Within PBEsol, WPt<sub>2</sub>Ni [No. 139] (on the lattice of WRu2Ni) is found to have a min. optical phonon freq. at Γ (imag. as negative) of 141.7 1/cm. InGeSbS [No. 156] was studied in r2SCAN+D3(BJ), where its cell volume per atom equals 28.1 A^3/atom. Bi2RuAlO6 [R-3] was studied in r2SCAN, where its cell volume per atom equals 11.7 A^3/atom. ordered SrSe<sub>0.5</sub>Te<sub>0.5</sub> [No. 160] was studied in PBEsol, where its calculated direct band gap equals 2.396 eV. Within LDA, TaRu2Si [P4/mmm] is found to have a near-Fermi-level density of states (DOS, window half-width ≈ 0.2 eV) of 0.631 states/eV per atom and an average electron speed at the Fermi level of 4.649 10⁵ m/s. Within HISS, In<sub>4</sub>N<sub>2</sub>PAs [No. 121] is found to have a min. optical phonon freq. at Γ (imag. as negative) of 90.41 1/cm. Ti<sub>2</sub>NbGe<sub>2</sub>Si<sub>4</sub> [No. 21] was studied in MACE-MPA-0 (machine-learned potential), where its Voigt–Reuss–Hill shear modulus equals 116.1 GPa, its polycrystalline Young's modulus (Hill) equals 284.9 GPa, its Poisson's ratio from the Hill-averaged bulk and shear moduli equals 0.227, its polycrystalline longitudinal sound velocity equals 7.684 km s⁻¹, its transverse wave speed c<sub>T</sub> in a polycrystalline solid equals 4.565 km s⁻¹ and its Debye temperature derived from elastic moduli equals 613.2 K. CuAgB<sub>2</sub>S<sub>4</sub> [No. 82] was studied in r2SCAN, where its D<sub>calc</sub> equals 4.409 g/cm3, its ⟨d<sub>NN</sub>⟩ equals 2.059 angstrom, its a equals 5.225 angstrom, its c equals 8.864 angstrom, its mean Cu–neighbor distance (4 nearest neighbors) equals 2.343 angstrom and its mean Ag–neighbor distance (4 nearest neighbors) equals 2.458 angstrom. Within LDA, Li<sub>2</sub>YSbTe<sub>2</sub>Se<sub>2</sub> [No. 10] is found to have a cell volume per atom of 24.3 A^3/atom. SrCa<sub>3</sub>Ag<sub>6</sub>Ge<sub>2</sub> [No. 160] was studied in r2SCAN, where its D<sub>calc</sub> equals 6.123 g/cm3, its ⟨d<sub>NN</sub>⟩ equals 2.920 angstrom, its a equals 5.607 angstrom, its c equals 29.89 angstrom and its Ge-site bond length averaged over the 6 nearest neighbours equals 2.934 angstrom. TaAlC<sub>2</sub> [No. 123] was studied in SevenNet-0 (machine-learned potential) (remark: without LO-TO splitting), where its top zone-centre optical mode equals 758 1/cm. Within HISS, BaRu<sub>2</sub>Sb<sub>2</sub> [No. 139] is found to have a calculated band-gap energy of 0.00 eV. Ni<sub>3</sub>PdTl<sub>8</sub> [No. 221] was studied in MACE-MPA-0 (machine-learned potential) (remark: without LO-TO splitting), where its top zone-centre optical mode equals 116 1/cm. Sc<sub>3</sub>Co<sub>2</sub>PdAg<sub>3</sub>Zn<sub>3</sub> [No. 44] was studied in PBEsol, where its magnetic moment equals 0.05 μB/atom. Within DD-RSH-CAM, Sb2O3 [P21/c] (-2.4% biaxial strain in the (010) plane) is found to have a calculated band-gap energy of 3.79 eV. In the lab, unstrained Sb2O3 (senarmontite, Fd-3m) shows a band gap of 4.2 eV. orthorhombic platinum monogermanide (-0.75% biaxial strain in the (100) plane) was studied in HSE12s+SOC, where its calculated band-gap energy equals 0.00 eV. Experimentally, unstrained PtGe (B31, Pnma) has a band gap of 0 eV (a metal, no gap). Within PBEsol+D3(BJ), BaSrCa<sub>2</sub>Cu [No. 123] is found to have a heat of formation of 0.06 eV atom⁻¹. zinc-blende germanium carbide was studied in r2SCAN, where its D<sub>calc</sub> equals 5.899 g/cm3, its ⟨d<sub>NN</sub>⟩ equals 1.978 angstrom, its a equals 4.568 angstrom and its mean Ge–neighbor distance (4 nearest neighbors) equals 1.978 angstrom. Within GAM, Rb<sub>2</sub>AuCl [No. 166] is found to have a harmonic average of the effective mass of holes over crystal directions of 2.278 mₑ, a Voigt–Reuss–Hill shear modulus of 6.50 GPa, a polycrystalline Young's modulus (Hill) of 16.70 GPa, an elastic stiffness coefficient c<sub>11</sub> of 20.83 GPa and an elastic stiffness coefficient c<sub>12</sub> of 7.29 GPa. rock-salt indium phosphide [No. 225] (-2.25% uniaxial strain along [111]) was studied in optB86b-vdW, where its cell volume per atom equals 20.8 A^3/atom. Measurements on unstrained InP (F-43m) find a volume of 25.03 Å³/atom (diffraction). wurtzite MgTe [P63mc] was studied in PET-OMAD-S+D3(BJ) (machine-learned potential) (remark: without LO-TO splitting), where its top zone-centre optical mode equals 271 1/cm. Within HSE12s, Ni<sub>2</sub>AuGa [No. 123] (+1.2% biaxial strain in the (001) plane) is found to have a cell volume per atom of 13.0 A^3/atom. Sr2GeTe2F2 [P-4m2] was studied in PBEsol+SOC (remark: doubtful: the cell is unstable against strain in DFT), where its elastic stiffness coefficient c<sub>11</sub> equals 74.95 GPa, its elastic stiffness coefficient c<sub>12</sub> equals 26.09 GPa, its elastic stiffness coefficient c<sub>13</sub> equals 35.96 GPa, its elastic stiffness coefficient c<sub>33</sub> equals 66.53 GPa and its elastic stiffness coefficient c<sub>44</sub> equals -27.05 GPa. orthorhombic TiPd martensite (-1.2% biaxial strain in the (100) plane) was studied in r2SCAN (remark: without LO-TO splitting), where its top zone-centre optical mode equals 247 1/cm.